Simulation summary

monoclinic TiPtS₄ (space group P2/m) by PET-OMAD-S+D3(BJ) (machine-learned potential) -> volume 16.9 A^3/atom
trigonal tellurium, under biaxial strain of -1.5% in the (0001) plane by DFT (LDA) -> volume 30.8 A^3/atom; vs observed: unstrained Te (P3121): volume 33.94 Å³/atom (diffraction)
rhombohedral IrAl₅ (space group R3̄c), under biaxial strain of +1.6% in the (0001) plane by revPBE -> volume 15.7 A^3/atom
cubic stannic iodide (space group P4̄3m) by r2SCAN+D3(BJ) -> volume 46.5 A^3/atom; vs observed: SnI4 (Pa-3): volume 46.07 Å³/atom (diffraction)